Calculated properties

orthorhombic K2CuNbSe4 (Fddd, orthorhombic) by r2SCAN → cell volume per atom 29.4 A^3/atom
hexagonal MnSc2GaO6 (P-6m2, hexagonal) by r2SCAN → cell volume per atom 11.0 A^3/atom
high-pressure orthorhombic FeP4 by PBE → cell volume per atom 14.2 A^3/atom; vs experiment: volume = 14.13 Å³/atom (diffraction)
YCo2Ge2 (I4/mmm) by r2SCAN → cell volume per atom 15.8 A^3/atom
tetragonal Na4PbS4 (P-421c, tetragonal) by r2SCAN → cell volume per atom 24.2 A^3/atom
trigonal RbLu2ScO5 (P3m1, trigonal) by r2SCAN+rVV10 → cell volume per atom 14.4 A^3/atom
orthorhombic CsI3 (Pnma, orthorhombic) by PBE → cell volume per atom 53.5 A^3/atom; vs experiment: volume = 47.45 Å³/atom (diffraction)
monoclinic Cu4Au2O7 (C2, monoclinic) by r2SCANh → cell volume per atom 12.2 A^3/atom